Simulation summary

## wurtzite BP
PBEsol results
hole mass (harmonic mean over directions): 0.363 m_e
shear modulus (Hill average): 163.7 GPa
Young's modulus (Hill average): 371.7 GPa
elastic constant C11: 412.6 GPa
elastic constant C12: 63.28 GPa
measured: BP (F-43m): shear modulus 136 GPa, Young's modulus 362 GPa (polycrystal, nanoindentation)